DFT results

cubic ZnEr in No. 221, using the LaZn cell parameters by GGA-PBEsol (remark: without LO-TO splitting) => highest Γ-point phonon frequency 106 cm^-1
hexagonal TaVC2 in No. 187 by SevenNet-l3i5 (machine-learned potential) (remark: without LO-TO splitting) => highest Γ-point phonon frequency 658 cm^-1
cubic potassium silicofluoride in No. 225, +1.5% strain applied along the [111] axis by r2SCAN meta-GGA (remark: without LO-TO splitting) => highest Γ-point phonon frequency 734 cm^-1 [measured: unstrained K2SiF6 (cubic, Fm-3m): highest zone-centre phonon 722 cm⁻¹ (powder, infrared and INS)]
3C-SiC in F-43m, -0.5% biaxial strain in the (111) plane by Tersoff (force field) (remark: without LO-TO splitting) => highest Γ-point phonon frequency 1004 cm^-1 [measured: unstrained SiC (3C (zinc blende), F-43m): highest zone-centre phonon 797.5 cm⁻¹ (292 K, FTIR reflectance)]
TaAsCl, 2D sheet by r2SCAN meta-GGA (remark: without LO-TO splitting) => highest Γ-point phonon frequency 312 cm^-1
SiI3 in C2/m, on the lattice of SiBr3 by DFT-LDA (remark: without LO-TO splitting) => highest Γ-point phonon frequency 528 cm^-1
monoclinic Zr5HfN6 in No. 10 by PET-OMat-S (machine-learned potential) (remark: without LO-TO splitting) => highest Γ-point phonon frequency 495 cm^-1
trigonal ordered Zn0.5Hg0.5Se0.5Te0.5 in No. 156, using the CdHgSeTe cell parameters by GGA-PBEsol (remark: without LO-TO splitting) => highest Γ-point phonon frequency 173 cm^-1
TiMoN2 in P-6 by PET-OMat-S (machine-learned potential) (remark: without LO-TO splitting) => highest Γ-point phonon frequency 667 cm^-1
Ru2GeSi in P21, +1.5% uniaxial strain along [010], other dimensions held by PET-OMat-S (machine-learned potential) (remark: without LO-TO splitting) => highest Γ-point phonon frequency 403 cm^-1
orthorhombic Ga2AgNi in No. 38 by MACE-MPA-0 (machine-learned potential) (remark: without LO-TO splitting) => highest Γ-point phonon frequency 269 cm^-1
hexagonal niobium monophosphide in No. 187 by GGA-PBE (remark: without LO-TO splitting) => highest Γ-point phonon frequency 359 cm^-1 [measured: NbP (non-centrosymmetric body-centred tetragonal (NbAs type), I41md): highest zone-centre phonon 389.2 cm⁻¹ (single crystal, 300 K, polarized micro-Raman)]
ZrGa2-type Al2Ti, -1.2% (001) biaxial strain by PET-OMAD-S (machine-learned potential) (remark: without LO-TO splitting) => highest Γ-point phonon frequency 356 cm^-1
rocksalt zirconium(III) nitride, [111] axis strained by +3%, remaining dimensions unchanged by GGA-PBEsol (remark: without LO-TO splitting) => highest Γ-point phonon frequency 473 cm^-1
InScO3 in C2/m by SevenNet-0+D3(BJ) (machine-learned potential) (remark: without LO-TO splitting) => highest Γ-point phonon frequency 638 cm^-1
trigonal ordered In0.25Ga0.25Al0.5N in No. 156 by r2SCAN meta-GGA (remark: without LO-TO splitting) => highest Γ-point phonon frequency 823 cm^-1
cubic RuZrPb2O6 in No. 225 by MACE-MPA-0 (machine-learned potential) (remark: without LO-TO splitting) => highest Γ-point phonon frequency 756 cm^-1
tetragonal MoVS5 in No. 107 by PET-MAD-S 1.6 (machine-learned potential) (remark: without LO-TO splitting) => highest Γ-point phonon frequency 465 cm^-1
trigonal Mo2Nb in No. 164 by GGA-PBEsol (remark: without LO-TO splitting) => highest Γ-point phonon frequency 238 cm^-1
LaAlO3 in I4/mcm, +3% biaxial strain in the (001) plane by GGA-PBE (remark: without LO-TO splitting) => highest Γ-point phonon frequency 712 cm^-1
Ga4Al3Sb3As4 in R3m by PET-MAD-S 1.6 (machine-learned potential) (remark: without LO-TO splitting) => highest Γ-point phonon frequency 366 cm^-1
rhombohedral Sn3Zr3N8 in No. 166 by PET-OMat-S (machine-learned potential) (remark: without LO-TO splitting) => highest Γ-point phonon frequency 750 cm^-1
GeSi3 in Pmc21, +2.25% shear strain between [001] and [100] by GFN1-xTB (tight binding) (remark: without LO-TO splitting) => highest Γ-point phonon frequency 436 cm^-1 [measured: Si0.75Ge0.25 (diamond-type random alloy, Fd-3m): highest zone-centre phonon 502 cm⁻¹ (film, 300 K, Raman scattering)]
MgZnO2 in Cm, at 12 GPa by MACE-MPA-0 (machine-learned potential) (remark: without LO-TO splitting) => highest Γ-point phonon frequency 600 cm^-1